DFT results

compound & space group & measured & theory & result \\
\hline
rhombohedral cobalt carbodiimide & No. 166 & CoCN2 (P63/mmc): volume 10.49 Å³/atom (293 K, diffraction) & r²SCAN+rVV10 & volume per atom 8.8 Å^3/atom \\
cubic HfRh$_{3}$B & No. 221 & - & MACE-MPA-0 (machine-learned potential) & lowest zone-center optical phonon frequency (negative if imaginary) 101.7 cm⁻¹ \\